Task: estimate the HSE12s result for Zn2Si (Fm-3m, #225).
Answer: B_0 75 GPa

Q: What does DFT (LDA) give for H4GeNCl3 (R3, #146) (at 2 GPa)?
A: The lowest zone-center optical phonon frequency (negative if imaginary) is 61.33 cm^-1.

Q: What does DFT (PBEsol) give for strontium peroxide (SrO2) (Cmcm, #63)?
A: The volume per atom is 17.0 Å3/atom.
Measurements on SrO2 (I4/mmm) find a volume of 13.76 Å³/atom (diffraction).

Task: estimate the MACE-MPA-0 (machine-learned potential) result for B19 TiPt (Pmma, #51) (+2% biaxial strain in the (001) plane).
Answer: strain energy 11.09 meV atom⁻¹ and ⟨σ_∥⟩ (tension positive) 5.426 GPa

Q: What does hybrid DFT (HSE06) give for Mg2Y3Sn (P-3m1, #164)?
A: The E_form is -0.41 eV atom⁻¹.

Q: What does r2SCAN+D3(BJ) give for ZnAgAsO4 (Cmcm, #63)?
A: The volume per atom is 12.0 Å3/atom.

Q: What does PET-OMat-S+D3(BJ) (machine-learned potential) give for 2H-tungsten diselenide (+1.5% biaxial strain in the (0001) plane) (remark: without LO-TO splitting)?
A: The highest phonon wavenumber at q = 0 (without LO–TO splitting) is 302 cm^-1.
Experimentally, unstrained WSe2 (P63/mmc) has a highest zone-centre phonon of 310 cm⁻¹ (resonant Raman scattering).

Q: What does hybrid DFT (HSE06) give for Sr3Al2As3P (C2, #5) (+2.4% uniaxial strain along [100], other dimensions held)?
A: The calculated band gap E_g is 1.86 eV.

Q: What does optB86b-vdW give for Cu2MoBr6 (R-3) (-1.2% biaxial strain in the (0001) plane)?
A: The electronic density of states near the Fermi level (within about 0.2 eV) is 0.487 states/eV per atom, the near-E_F spin polarization is 99.26 % and the highest spin moment of any atom is 1.791 μB.

Task: estimate the DFT (r2SCAN) result for Sr2ZnTe2F2 (P-4m2, #115) (+3.6% biaxial strain in the (100) plane, other dimensions held).
Answer: static dielectric constant κ 14.7

Q: What does HISS give for aluminum diboride (AlB2) (P6/mmm, #191) (+1% uniaxial strain along [0001])?
A: The lowest zone-center optical phonon frequency (negative if imaginary) is 304.3 cm^-1.

Q: What does SevenNet-0 (machine-learned potential) give for MgInBr2Cl (P4/mmm, #123) (+1% uniaxial strain along [110])?
A: The strain energy is 0.248 meV atom⁻¹ and the uniaxial stress σ (positive in tension) is 0.278 GPa.

Task: estimate the SevenNet-0 (machine-learned potential) result for Pb2MgSe2Te (Immm, #71).
Answer: E_form -0.69 eV atom⁻¹

Task: estimate the r2SCAN+D3(BJ)-ATM result for SrTiSi2O7 (Cmcm, #63).
Answer: static dielectric constant κ 9.4

Task: estimate the hybrid DFT (HSE06) result for Mo2AlC MAX phase.
Answer: lowest zone-center optical phonon frequency (negative if imaginary) 81.03 cm^-1

Q: What does PET-MAD-S 1.6 (machine-learned potential) give for Bi3Sb2S (P-3m1)?
A: The volume per atom is 29.7 Å3/atom.

Q: What does hybrid DFT (HSE06) give for GaMoO4F (P4/nmm) (at 12 GPa)?
A: The calculated smallest direct gap is 4.832 eV.

Q: What does HISS give for A15 Nb3Au (+3% biaxial strain in the (111) plane, other dimensions held)?
A: The calculated band gap E_g is 0.00 eV.
As measured, unstrained Nb3Au (Pm-3n) has a band gap of 0 eV (a metal, no gap).

Task: estimate the r2SCAN+D3(BJ) result for Nb5Pd (Cmmm, #65) (+2% biaxial strain in the (010) plane).
Answer: calculated band gap E_g 0.00 eV

Q: What does DFT (PBEsol) give for HfTaGa (P4/nmm)?
A: The calculated band gap E_g is 0.00 eV.

Task: estimate the DFT (PBEsol) result for NiCoO2 (R-3m, #166) (on the lattice of PtCoO2) (remark: without LO-TO splitting).
Answer: highest phonon wavenumber at q = 0 (without LO–TO splitting) 581 cm^-1

Task: estimate the hybrid DFT (HSE06) result for K2CaH3F (Immm, #71).
Answer: lattice constant a 4.407 angstrom, b-axis lattice constant 4.424 angstrom, cell parameter along the c axis 14.08 angstrom, volumetric mass density 1.698 g/cm³, average nearest-neighbor distance 2.363 angstrom and shortest H–neighbor distance in the first coordination shell 2.204 angstrom

Q: What does rev-vdW-DF2 give for HfMoS3Te (P3m1, #156)?
A: The electronic density of states near the Fermi level (within about 0.2 eV) is 0.338 states/eV per atom.

Q: What does N12 give for RhInBr6 (C2) (remark: doubtful: it includes the strain energy of another functional's geometry)?
A: The E_form is -0.62 eV atom⁻¹.